Simulation summary

| compound | space group | case | functional | remark | result | measured |
|---|---|---|---|---|---|---|
| VWO4 | Cmmm | - | GGA-PBEsol | - | near-Fermi-level density of states (DOS, window half-width ≈ 0.2 eV) 0.498 states/eV per atom; spin polarization P close to the Fermi level 46.87 %; largest single-site spin moment (m_max) 1.452 Bohr magnetons | - |
| tetragonal strontium titanium oxide | I4/mcm | under biaxial strain of -2% in the (001) plane | AM05+U | doubtful | directionally averaged hole effective mass (harmonic mean) 1.694 m0 | - |
| PbK4P2 | R-3m | constrained to the K4HgP2 lattice | GGA-PBEsol | - | near-Fermi-level density of states (DOS, window half-width ≈ 0.2 eV) 0.869 states/eV per atom | - |
| ordered Mg0.5Cd0.25Zn0.25O | Pm | +1.6% (001) biaxial strain, out-of-plane dimension fixed | AM05 | - | electron band mass 0.24 m0 | - |
| Al4GaBN6 | Cm | external pressure of 3 GPa | PET-MAD-S 1.6 (machine-learned potential) | - | average volume per atom 9.7 Å³/atom | - |
| PdCuNa4F8 | P-1 | under biaxial strain of +1.6% in the (100) plane | r²SCAN | - | longest Na–neighbour distance in the first coordination sphere 2.740 Å | - |
| ordered InTe0.5Se0.5 | Cm | sheared by +1.12% between the [001] and [010] axes | rev-vdW-DF2 | - | ΔE vs. the undeformed cell 0.242 meV per atom; tangential stress 0.211 GPa | - |
| Ti3SrBa2O9 | P3m1 | uniaxial strain ε = -2% along [1-100] | GGA-PBE | - | ΔE vs. the undeformed cell 2.795 meV per atom; axial stress under uniaxial loading (tensile positive) -3.919 GPa | - |
| NiCoTa2Si2 | R3m | sheared by +1.12% between the [11-20] and [1-100] axes | GGA-PBEsol | - | near-Fermi-level density of states (DOS, window half-width ≈ 0.2 eV) 0.508 states/eV per atom; ΔE vs. the undeformed cell 0.567 meV per atom; tangential stress 1.143 GPa | - |
| GaAs (gallium(III) arsenide) | - | under biaxial strain of +2% in the (001) plane | DFT-LDA | without LO-TO splitting | highest Γ-point phonon frequency 265 cm-1 | unstrained GaAs (F-43m): highest zone-centre phonon 267.5 cm⁻¹ (zone-centre TO phonon) |
| ordered Ge0.5Sn0.5O2 | P321 | - | rev-vdW-DF2 | - | calculated band gap E_g 2.27 eV | - |
| ordered Mg0.5Zn0.5O | P-1 | - | DFT-LDA | - | energy per atom referenced to the C2/m atomic arrangement 0.724 meV per atom | - |
| TiAgTl2F6 | Fm-3m | - | GGA-PBEsol | - | B_0 36 GPa | - |
| ZnBe5Hg3Cd3S12 | P31m | under biaxial strain of -3% in the (0001) plane | r²SCAN | - | cell length a 6.359 Å; unit cell dimension c 13.20 Å; theoretical density 5.152 g/cm³; mean distance to the closest neighbouring atom 2.256 Å; shortest Hg–X distance (X in the first shell) 2.463 Å; longest Hg–neighbour distance in the first coordination sphere 2.540 Å | - |
| GaPtMn | P63/mmc | - | DFT-LDA | - | total magnetic moment per atom 1.06 μB per atom | saturation moment per atom 1.1 μB (single crystal, 2 K, SQUID-VSM magnetometry) |
| Rh13V4Y6 | Im-3m | - | GGA-PBE | - | formation energy -0.55 eV per atom | - |
| Fe2GeS2Se | Pc | uniaxial strain ε = -1.6% along [001] | GGA-PBEsol | - | electron band mass 1.20 m0 | - |
| HfLaNO2 | I212121 | - | GGA-PBEsol | - | calculated band gap E_g 2.39 eV | HfLaNO2 (Pnma): band gap 3.35 eV |
| ordered Zr0.5Ti0.5N | C2/m | uniaxial strain ε = -1.5% along [001] | r²SCAN | - | cell length a 13.70 Å; length of lattice vector b 3.147 Å; unit cell dimension c 6.162 Å; theoretical density 6.438 g/cm³; mean distance to the closest neighbouring atom 2.167 Å; shortest Ti–X distance (X in the first shell) 2.122 Å | - |
| Ga4Al2P3As3 | P3m1 | +0.5% uniaxial strain along [11-20] | r²SCAN | - | cell length a 3.923 Å; unit cell dimension c 19.39 Å; theoretical density 4.167 g/cm³; mean distance to the closest neighbouring atom 2.398 Å; shortest As–X distance (X in the first shell) 2.422 Å; longest As–neighbour distance in the first coordination sphere 2.461 Å | - |
| Ge2HfTiO6 | Fm-3m | - | AM05 | doubtful | directionally averaged hole effective mass (harmonic mean) 1.542 m0 | - |
| GaLuPAs | Pmm2 | under biaxial strain of -1.6% in the (010) plane | GGA-PBE | - | average volume per atom 26.3 Å³/atom | - |
| Si | Ia-3 | +3% biaxial strain in the (001) plane | r²SCAN | - | lowest ω_opt(Γ) (< 0 if imaginary) 175.4 cm-1 | - |
| W2Zr3Si3 | P63/mcm | - | GGA-PBE | - | formation energy -0.65 eV per atom | - |